DFT results

[mBEEF] trigonal CoMoW (P3m1, #156): net moment = 0.54 μB/atom
[MVS] orthorhombic FeCr2 (Fmmm, #69): net moment = 0.74 μB/atom
[r²SCAN] Tb2O3 (P-3m1), +2% biaxial strain in the (0001) plane: net moment = 2.40 μB/atom
[GGA-PBEsol] orthorhombic Co3Ru4Mo (Cmm2, #35), at p = 3 GPa: net moment = 0.15 μB/atom
[HSE] monoclinic Fe2Y4Cd3 (P2/m, #10), AFM, alternating (010) planes: net moment = 0.00 μB/atom
[LDA] tetragonal Co5Y2As2 (P4/mmm, #123), in the unit cell of Y2Co5P2: net moment = 0.00 μB/atom
[GGA-PBEsol] rhombohedral CrPbF6 (R-3m, #166), in the unit cell of PbRhF6: net moment = 0.25 μB/atom
[HSE] tetragonal NiSr2O4 (I4/mmm, #139), AFM, alternating (110) planes: net moment = 0.00 μB/atom
[SOGGA] VPt3Se6Te2 (P3m1): net moment = 0.13 μB/atom
[vdW-DF] tetragonal Cu2PtMn (P4/mmm, #123): net moment = 1.15 μB/atom
[PBEsol+SOC] trigonal Sn2VTiS8 (P-3m1, #164), -1.2% equibiaxial strain in (0001): net moment = 0.08 μB/atom
[BEEF-vdW] Mo3VSe3Te5 (P3m1): net moment = 0.07 μB/atom
[optB86b-vdW] trigonal VNbS2Se2 (P-3m1, #164), FM ordering: net moment = 0.12 μB/atom
[r2SCAN+rVV10] trigonal Mo2VPb2Se10 (P-3m1, #164), in the unit cell of Sn2VMo2Se10: net moment = 0.11 μB/atom
[LAK] trigonal MnAcTeO6 (P312, #149): net moment = 0.44 μB/atom
[AM05+SOC] cubic RuW (Pm-3m, #221), in the unit cell of TiRu: net moment = 0.14 μB/atom
[GGA-PBEsol] orthorhombic SnVO4 (Pmn21, #31): net moment = 0.17 μB/atom
[r²SCAN] tetragonal Mn3W5 (I4/mmm, #139): net moment = 0.58 μB/atom
[optB88-vdW] Au2CoSn (Fm-3m) (remark: not the ground state; doubtful): net moment = 0.36 μB/atom
[HSE] tetragonal Pd6PtCr (P4/mmm, #123): net moment = 0.28 μB/atom
[GGA-PBEsol] tetragonal Co8Ir (I4/mmm, #139): net moment = 1.45 μB/atom
[HSE] hexagonal MnSr3N3 (P63/m, #176): net moment = 0.29 μB/atom
[r2SCAN+rVV10] rhombohedral CrTlF6 (R-3, #148), +0.75% equibiaxial strain in (0001): net moment = 0.38 μB/atom
[TM] tetragonal USiS (P4/nmm, #129), +1.6% equibiaxial strain in (001): net moment = 0.60 μB/atom
[vdW-DF-C09] tetragonal MoCs2Cl4IBr (I4mm, #107): net moment = 0.22 μB/atom
[WC] cubic PdPtFe6 (Fm-3m, #225): net moment = 2.05 μB/atom
[GGA-PBEsol] rhombohedral GaMnPdBa (R3m, #160): net moment = 0.85 μB/atom
[BLYP] tetragonal MnYbSb2 (P4/nmm, #129), 90-degree spiral spin configuration (remark: 4f moments left out): net moment = 0.00 μB/atom
[LDA] tetragonal Al4Fe5V (P4/mmm, #123): net moment = 0.16 μB/atom
[GGA-PBEsol] cubic InCoMn2 (F-43m, #216), +3.6% equibiaxial strain in (001) (remark: doubtful): net moment = 0.39 μB/atom; vs observed: unstrained InCoMn2 (F-43m): saturation moment per atom = 0.475 μB (polycrystal, 5 K, SQUID)
[GGA-PBEsol] trigonal RhCrF6 (P-31c, #163), in the unit cell of CuRhF6: net moment = 0.38 μB/atom
[HSE] perovskite CrYO3, uniaxially strained by +0.8% along [100] (remark: not the ground state): net moment = 0.60 μB/atom